Formula  Symmetry  System  experimental value  Theory  Remark  Result
ScBr2  Fm-3m  -  -  rev-vdW-DF2  -  cell volume per atom 26 Å^3/atom
Ag3Au5  #139  +2% biaxial strain parallel to (110)  -  PBEsol  -  cell volume per atom 17 Å^3/atom
AgH2AlCO5  #74  using the NaH2AlCO5 cell parameters  -  HSE06@PBE  -  calculated direct band gap 4.564 eV
ordered Cd0.75Zn0.25S  #8  uniaxially strained by -2.4% along [100]  -  r²SCAN  -  directionally averaged hole effective mass (harmonic mean) 0.462 m_e; total energy per atom referenced to zero strain 2.715 meV atom⁻¹; σ (uniaxial, tension positive) -1.393 GPa
Nb3Ir  #223  +2.4% biaxial strain parallel to (001)  unstrained Nb3Ir (Pm-3n): volume = 16.92 Å³/atom (diffraction)  r²SCAN  -  cell volume per atom 18 Å^3/atom
ordered Sn0.5Si0.5O2  #65  -1.5% biaxial strain parallel to (001)  -  GW (G0W0 from PBE)  -  calculated direct band gap 4.487 eV
Th2N2Se  #139  -  -  SevenNet-0+D3(BJ) (machine-learned potential)  -  cell volume per atom 20 Å^3/atom
GaBN2  #189  at 1 GPa  -  LDA  -  directionally averaged hole effective mass (harmonic mean) 1.088 m_e
Na4IrO4  I4/m  -  -  PBE  -  highest spin magnetic moment among all atomic sites 1.628 Bohr magnetons
LuNbSe4  #187  +1% biaxial strain in (0001), no Poisson relaxation  -  PBE+D3(BJ)  -  calculated electronic band gap 0.0 eV
LiBiTi2O6  R3  -1% biaxial strain in the (0001) plane  -  r²SCAN+SOC  -  total energy per atom referenced to zero strain 1.970 meV atom⁻¹; average in-plane normal stress (+ tensile, − compressive) -2.792 GPa
NiZnCr3O8  #36  -  -  r²SCAN  -  highest spin magnetic moment among all atomic sites 2.340 Bohr magnetons
VWN2  #164  -  -  LDA  -  calculated electronic band gap 0.0 eV
ScGe2SbS5  -  sheet  -  PBEsol  doubtful  electron affinity 5.6 eV
Ga3PBiSb  #8  -  -  MACE-MPA-0 (machine-learned potential)  -  E_form -0.2 eV per atom
Ga2AlBAs4  #156  uniaxially strained by -4.5% along [1-100]  -  PET-OMAD-S (machine-learned potential)  -  total energy per atom referenced to zero strain 14.09 meV atom⁻¹; σ (uniaxial, tension positive) -4.885 GPa
WSiC2  #186  -  -  r²SCAN+rVV10+SOC  -  DOS within ~0.2 eV of E_F 0.321 states/eV per atom
SnMoS4  P-6m2  +2% biaxial strain in the (0001) plane  -  LDA  without LO-TO splitting  highest-frequency Γ mode without LO–TO splitting 415 cm-1
AgAl3  #12  +1.6% biaxial strain parallel to (001)  -  PBEsol  doubtful: the k-mesh, or the interpolation on it, may be too coarse  DOS within ~0.2 eV of E_F 0.317 states/eV per atom
Cd4CuGaO6  P2/m  -  -  LDA  -  E_form -1.3 eV per atom
cubic aluminium fluoride  -  -3% biaxial strain parallel to (001)  unstrained AlF3 (R-3c): band gap = 11.0 eV (approximate value)  revPBE  -  calculated direct band gap 8.903 eV
c-indium(III) oxide  -  -  formation enthalpy = -930.9 kJ/mol (298 K)  PBE  doubtful: it includes the strain energy of another functional's geometry  E_form -1.6 eV per atom
Zn3WN4  Pm  -  -  PBEsol  -  cell volume per atom 12 Å^3/atom
perovskite barium zirconium sulfide  #62  -1.5% biaxial strain parallel to (010)  -  PBEsol  -  cell volume per atom 24 Å^3/atom
GdWC4  Pbam  -  -  PBE+U  -  highest spin magnetic moment among all atomic sites 6.980 Bohr magnetons
Ga6AlSb7  #44  at 6 GPa  -  r²SCAN  -  unit-cell parameter a 4.220 Å; lattice constant b 29.50 Å; c-axis length 5.951 Å; ρ 5.817 g/cc; average nearest-neighbor distance 2.578 Å; smallest first-neighbour distance of aluminum 2.591 Å
ordered PbSe0.5Te0.5  #6  +3% biaxial strain parallel to (010)  -  r²SCAN  doubtful  total energy per atom referenced to zero strain 10.10 meV atom⁻¹
high tridymite (silica)  -  uniaxially strained by -0.8% along [0001]  unstrained SiO2 (P63/mmc): volume = 15.23 Å³/atom (diffraction)  non-SCC DFTB (tight binding)  -  cell volume per atom 16 Å^3/atom
ordered Ga0.25Al0.75N  #215  +2% biaxial strain parallel to (001)  Ga0.25Al0.75N (alloy, wurtzite, P63mc): band gap = 5.25 eV (film, 300 K, deep-UV photoluminescence)  HSE06@PBE  -  calculated direct band gap 4.364 eV
Mn2OSe  #187  at 6 GPa  -  PBE  doubtful  unit-cell parameter a 3.634 Å; c-axis length 17.02 Å; ρ 5.241 g/cc; average nearest-neighbor distance 2.192 Å; Mn-site bond distance averaged over the first neighbor shell 2.245 Å
CdSnGe2O7  #5  -0.8% biaxial strain parallel to (001)  -  r²SCAN+rVV10  -  average electron effective mass 0.27 m_e
Co2PtNi  #12  +3.6% biaxial strain parallel to (001)  -  PBEsol  -  unit-cell parameter a 8.740 Å; lattice constant b 2.686 Å; c-axis length 4.249 Å; ρ 12.71 g/cc; average nearest-neighbor distance 2.482 Å; smallest first-neighbour distance of cobalt 2.450 Å